Simulation summary

When La2FeMoCu2Al10 (C2) is calculated with GGA-PBEsol (remark: doubtful), the largest spin moment on one atom is 0.454 μB. We ran HISS on the (11-20) face of V3PO7 (#160) (8.0 Å thick film) and found that its largest spin moment on one atom is 1.641 μB. We ran GGA-PBEsol on Li2MnF5 (#15) and found that its largest spin moment on one atom is 3.144 μB. When Ir substituting for Ta in B-Ta2O5 (C2/c) (1 in 8) is calculated with DSH (remark: doubtful: the result may have an error that comes from the set-up or the analysis), the largest spin moment on one atom is 0.845 μB. We ran LDA on TlMo2O2Cl7 (#2) and found that its largest spin moment on one atom is 0.785 μB. We ran TASK on scheelite cerium niobate and found that its largest spin moment on one atom is 0.959 μB. We ran GGA-PBEsol on In17BiAs18 (R3m) (remark: doubtful) and found that its largest spin moment on one atom is 0.029 μB. We ran r²SCAN+rVV10 on FeTeO3F (P21/c) (remark: not the ground state) and found that its largest spin moment on one atom is 4.058 μB. We ran HISS on BaVS3 (barium vanadium sulfide) (#36) and found that its largest spin moment on one atom is 1.113 μB. We ran LDA on RbFeS2 (Immm) and found that its largest spin moment on one atom is 3.034 μB. Experiment gives RbFeS2 (C2/c) an ordered moment of 1.8 μB (powder, for Fe, neutron diffraction). We ran LDA on the neutral H interstitial (H_i) in Fr2ZnTe2 (#15) (supercell of 30 atoms) (remark: doubtful: differences from other cells or methods may come from unequal k-meshes, smearings or other settings) and found that its largest spin moment on one atom is 0.224 μB. We ran TASK on MgMnC2O6 (#148) and found that its largest spin moment on one atom is 4.672 μB.